* Al4CuPt (space group R-3m, no. 166), gallium dopant on an aluminum site (Ga_Al) (10-fold site), 1 of 16 replaced: PBE density of states within about 0.4 eV of the Fermi energy 0.344 states/eV per atom
* Ge2W (space group I4/mmm, no. 139): PBE density of states within about 0.4 eV of the Fermi energy 0.290 states/eV per atom
* ZrTa2Si9C12 (space group P31m): r2SCAN+rVV10 density of states within about 0.4 eV of the Fermi energy 0.205 states/eV per atom
* AlFe (space group R-3m, no. 166): r²SCAN density of states within about 0.4 eV of the Fermi energy 0.975 states/eV per atom, spin polarization near the Fermi level -79.04 %, largest atomic spin magnetic moment 0.848 μ_B [measured: AlFe (Pm-3m): ordered moment 0 μB (for Fe)]
* Ba2CuO2Se (space group P4/mmm, no. 123): PBE (remark: doubtful) density of states within about 0.4 eV of the Fermi energy 0.249 states/eV per atom
* LaMo6S8 (space group R-3), neutral Mo vacancy, 30-atom cell: PBE (remark: doubtful: the average over energy may be far from the value at the Fermi level itself, and can even change the other way) density of states within about 0.4 eV of the Fermi energy 0.327 states/eV per atom
* AlCoNiRu (space group F-43m, no. 216): PBEsol density of states within about 0.4 eV of the Fermi energy 1.210 states/eV per atom, spin polarization near the Fermi level -13.54 %, largest atomic spin magnetic moment 0.970 μ_B
* GeSi4C4Sn (space group P3m1), neutral Ge-on-Si antisite (site 2 of 4), 30-atom cell: PBE density of states within about 0.4 eV of the Fermi energy 0.135 states/eV per atom
* α-SnO (space group P4/nmm): LDA density of states within about 0.4 eV of the Fermi energy 0.045 states/eV per atom
* CaGaN (space group P4/nmm, no. 129): r²SCAN (remark: doubtful) density of states within about 0.4 eV of the Fermi energy 0.134 states/eV per atom
* Co3FeMnNi3 (space group P4mm, no. 99): PBEsol density of states within about 0.4 eV of the Fermi energy 1.253 states/eV per atom, spin polarization near the Fermi level -2.37 %, largest atomic spin magnetic moment 2.641 μ_B
* Si6TaW2 (space group C2/m, no. 12): PBEsol density of states within about 0.4 eV of the Fermi energy 0.227 states/eV per atom
* CGeSi4 (space group P3m1, no. 156), antimony dopant on a germanium site (Sb_Ge), 1 of 4 replaced: r²SCAN density of states within about 0.4 eV of the Fermi energy 0.114 states/eV per atom
* MoO4Ta (space group P-421m, no. 113): PBEsol density of states within about 0.4 eV of the Fermi energy 0.413 states/eV per atom
* FeNiPdPt (space group Pmmm, no. 47), germanium dopant on a nickel site (Ge_Ni), 25% Ge doping: PBE density of states within about 0.4 eV of the Fermi energy 0.964 states/eV per atom, spin polarization near the Fermi level -62.46 %, M_tot per cell 17.27 μ_B, largest atomic spin magnetic moment 3.182 μ_B
* Al2Ni (space group I4/mmm, no. 139), germanium dopant on an aluminum site (Ge_Al), 1 of 18 replaced: TPSS density of states within about 0.4 eV of the Fermi energy 0.289 states/eV per atom